## VWGe [P4/nmm]
DFT-r2SCAN results
density of states within about 0.4 eV of the Fermi level: 0.687 states/eV per atom
highest zone-centre vibration of the computed cell: 344.1 cm⁻¹

## B2 PdAl [Pm-3m]
PET-OMAD-S (machine-learned potential) results
remark: without LO-TO splitting
highest zone-center phonon: 236 cm-1

## nickel monoaluminide [Pmmn]
SCAN results
remark: doubtful: it includes the strain energy of another functional's geometry
formation energy: -0.71 eV/atom
lab value: NiAl (CsCl type, Pm-3m): formation enthalpy = -28.3 kcal/mol, or -0.614 eV/atom (298 K)

## NaGeSb [P6$_3$mc], +1% biaxial strain parallel to (0001)
DFT-PBEsol results
lowest optical phonon at the zone centre (negative if imaginary): 33.22 cm⁻¹

## alpha-quartz SiO2 [P3221], +4.5% shear strain between [1-100] and [0001]
DFT-r2SCAN results
lowest optical phonon at the zone centre (negative if imaginary): 125.6 cm⁻¹

## Li$_3$Cs$_3$As$_2$ [R$\bar{3}$m]
DFT-HSE06 results
theoretical band gap: 1.66 eV

## Zn$_2$Mg$_3$Te$_5$ [I$\bar{4}$m2]
DFT-r2SCAN results
static dielectric constant: 8.6

## RhZnInO$_4$ [Imma]
DFT-PBEsol results
electron effective mass: 0.49 m_e

## Ga5In3N6As2 [P3m1]
DFT-PBEsol results
density: 6.278 g/cm³
mean distance to the nearest neighbour: 2.055 Å
lattice constant a: 3.310 Å
lattice constant c: 25.85 Å
mean distance from the In site to its first shell of neighbours: 2.162 Å

## VTl$_3$Se$_2$S$_2$ [Fmm2]
PET-OMat-S (machine-learned potential) results
energy of mixing from Tl3VS4 and Tl3VSe4 in the I-43m structure: -3.690 meV/atom

## ZrO2 [Pca21], +1% biaxial strain in the (010) plane, other dimensions held
DSH results
theoretical smallest direct gap: 6.598 eV
lab value: unstrained ZrO2 (monoclinic, P21/c): smallest direct gap = 5.3 eV (electron energy loss spectroscopy)

## hcp aluminium [P6$_3$/mmc], -0.8% [0001] uniaxial strain
DFT-PBEsol results
theoretical band gap: 0.00 eV
lab value: unstrained Al (Fm-3m): band gap = 0 eV (a metal, no gap)

## Li2Te [P63/mmc]
PET-OMAD-S (machine-learned potential) results
remark: without LO-TO splitting
highest zone-center phonon: 486 cm-1

## HfNbV2C4 [P2/m], on the lattice of HfNbTi2C4
rSCAN results
density of states within about 0.2 eV of the Fermi level: 0.489 states/eV per atom

## AlInN$_2$ [R3m]
DFT-r2SCAN results
lattice constant a: 3.302 Å
lattice constant c: 16.43 Å
density: 5.455 g/cm³
mean distance to the nearest neighbour: 1.949 Å
shortest distance from In to its first shell of neighbours: 2.101 Å
longest distance from In to its first shell of neighbours: 2.181 Å

## TiAgBr6 [P-1]
DFT-PBEsol results
lowest optical phonon at the zone centre (negative if imaginary): 46.58 cm⁻¹